First-principles data

[r²SCAN+rVV10] rock-salt CsH [Fm-3m]: volume per atom = 31.1 Å3/atom; vs measured: volume = 32.40 Å³/atom (diffraction)